{"compound": "PdPtGeSi(010) slab", "space_group": "P21/m", "system": "5.4 Å slab", "method": "PET-OMat-S (machine-learned potential)", "specific surface energy [J/m2]": 1.12}
{"compound": "Bi3SbSe2Te4", "space_group": "Cm", "system": "sheet, 2 ML", "method": "LDA", "remark": "doubtful", "IP [eV]": 5.76}
{"compound": "Zr2CN", "space_group": "P4/mmm", "system": "Hf substituting for Zr (next to 2 C and 4 N), 1 in 16", "method": "PBEsol", "substitution energy [eV]": -0.07}
{"compound": "Ge2TeSe(11-20) slab", "space_group": "R3m", "system": "4.0 Å slab", "method": "PBEsol", "average nearest-neighbor distance ⟨d_NN⟩ [Å]": 2.640, "separation of the film's two opposite outermost atomic planes [Å]": 2.361, "shortest nearest-neighbor distance [Å]": 2.560}
{"compound": "Ag", "space_group": "Fm-3m", "method": "PBEsol", "N(E) within ~0.4 eV of E_F [states/eV per atom]": 0.296, "orientationally averaged unscreened plasma frequency [eV]": 9.058, "orientation-averaged ρλ product [10⁻¹⁶ Ω m²]": 8.703, "observed": "plasma energy 8.81 eV"}
{"compound": "CsAsF6", "space_group": "R-3", "system": "(11-20) surface, 7.4 Å film", "method": "LDA", "computed band-gap energy [eV]": 5.64}
{"compound": "orthorhombic CV2(010) slab", "system": "11.5 Å slab", "method": "PBE", "specific surface energy [J/m2]": 3.36}
{"compound": "CuNiCo", "space_group": "P3m1", "system": "point defect Li_Cu, Li doping level: 11.1%", "method": "PBEsol", "a [Å]": 2.458, "length of lattice vector c [Å]": 6.105, "average distance from the dopant site to its 12 nearest neighbors [Å]": 2.487, "change in cell volume per atom [%]": -0.206}
{"compound": "Cs2GeF6(110) slab", "space_group": "Fm-3m", "system": "9.7 Å slab", "method": "PBE0@PBE", "computed band-gap energy [eV]": 8.86}
{"compound": "AlGaNAs", "space_group": "P3m1", "method": "r2SCAN", "N(E) within ~0.4 eV of E_F [states/eV per atom]": 0.096}
{"compound": "PtCs2Cl6", "space_group": "Fm-3m", "system": "point defect Se_Cl, 1-in-24 replacement", "method": "r2SCAN", "cell spin magnetic moment [μB]": 1, "maximum atom-resolved spin moment [μB]": 0.457}
{"compound": "SnPbTe2(11-20) slab", "space_group": "R-3m", "system": "9.0 Å slab", "method": "HSE06@PBE", "IP [eV]": 4.74}
{"compound": "ZrHfS4", "space_group": "C2/m", "system": "sheet, 3 ML", "method": "PBEsol", "EA [eV]": 5.45}
{"compound": "Cu3BrI2(100) slab", "space_group": "Imm2", "system": "8.5 Å slab", "method": "HSE06", "computed band-gap energy [eV]": 2.95}
{"compound": "Al5Ni2", "space_group": "P63/mmc", "system": "point defect N_i^×, 28-atom supercell", "method": "r2SCAN", "largest displacement magnitude among host-lattice atoms [Å]": 0.092}
{"compound": "MgSiAsP", "space_group": "I212121", "method": "PBEsol", "formation energy [eV per atom]": -0.35}
{"compound": "Na3HF2(001) slab", "space_group": "C2/m", "system": "6.3 Å slab", "method": "PBEsol", "EA [eV]": 0.70}
{"compound": "3R-MoSe2", "system": "sheet, 4 ML", "method": "PBE+D3(BJ)", "average nearest-neighbor distance ⟨d_NN⟩ [Å]": 2.529, "thickness d from the bottommost to the topmost atom [Å]": 22.39, "mean interlayer distance [Å]": 6.348}
{"compound": "SiSn(001) slab", "space_group": "Pmma", "system": "12.2 Å thick hydrogen-passivated film", "method": "PBE", "IP [eV]": 4.45}
{"compound": "Ti4NbN5", "space_group": "R-3m", "system": "neutral Nb-on-Ti antisite (site 2 of 2), 40-atom cell, from the pure elements", "method": "PET-OMat-S (machine-learned potential)", "E_f [eV]": 1.64}
{"compound": "GaIn3S6", "space_group": "R3", "method": "PET-OMat-S (machine-learned potential)", "Hill-averaged shear modulus G_H [GPa]": 22.49, "VRH-averaged elastic modulus E [GPa]": 61.08, "highest Gamma-point phonon wavenumber of the calculated cell [cm⁻¹]": 323.9, "ΔE_mix vs. R-3c In2S3 and R-3c Ga2S3 [meV per atom]": 9.843, "Poisson's ratio ν_H in the Hill approximation": 0.358, "polycrystalline P-wave velocity [km/s]": 4.697}
{"compound": "hafnon (HfSiO4)", "system": "(110) facet, 7.0 Å slab", "method": "PBEsol", "IP [eV]": 7.88}
{"compound": "LuYO3", "space_group": "P3m1", "method": "r2SCAN", "formation energy [eV per atom]": -3.85}
{"compound": "Ni3Hf", "space_group": "R-3m", "method": "r2SCAN", "a [Å]": 5.233, "length of lattice vector c [Å]": 19.09, "volumetric mass density [g cm⁻³]": 11.70, "average nearest-neighbor distance ⟨d_NN⟩ [Å]": 2.512, "shortest nearest-neighbor distance [Å]": 2.436}
{"compound": "InAlSc6Y2N10", "space_group": "P1", "method": "PET-OMAD-S (machine-learned potential)", "v_t (polycrystal) [km/s]": 4.890, "Debye temperature from elastic wave velocities [K]": 710.0}
{"compound": "NbZr2N3", "space_group": "P-3m1", "method": "PBEsol", "N(E) within ~0.2 eV of E_F [states/eV per atom]": 0.376}
{"compound": "TiMo3S8", "space_group": "P-6m2", "system": "neutral S interstitial, 36-atom cell", "method": "LDA", "N(E) within ~0.4 eV of E_F [states/eV per atom]": 0.173}
{"compound": "GaAl3O6", "space_group": "R3", "system": "point defect W_Al (site 3 of 3), 1-in-12 replacement", "method": "PBE0@PBE", "computed largest gap near E_F [eV]": 3.860, "computed HOMO-LUMO gap [eV]": 3.049, "cell spin magnetic moment [μB]": 3, "maximum atom-resolved spin moment [μB]": 2.027, "observed": "GaAl3O6 (alloy, R-3c): band gap 7.88 eV (film, XPS energy-loss onset)"}
{"compound": "GaLiS2(11-20) slab", "space_group": "P3m1", "system": "11.4 Å slab", "method": "LDA", "EA [eV]": 4.40}
{"compound": "NbVN2(11-20) slab", "space_group": "P-6m2", "system": "8.5 Å slab", "method": "LDA", "N(E) within ~0.2 eV of E_F [states/eV per atom]": 0.516, "DOS spin polarization near E_F [%]": -4.21, "maximum atom-resolved spin moment [μB]": 0.781}
{"compound": "VAsBr", "space_group": "P3m1", "system": "sheet, 2 ML", "method": "LDA", "N(E) within ~0.2 eV of E_F [states/eV per atom]": 1.008, "DOS spin polarization near E_F [%]": 2.33, "maximum atom-resolved spin moment [μB]": 0.117}
{"compound": "Zn4MgS5(100) slab", "space_group": "I-4", "system": "8.6 Å slab", "method": "PBE", "EA [eV]": 4.22}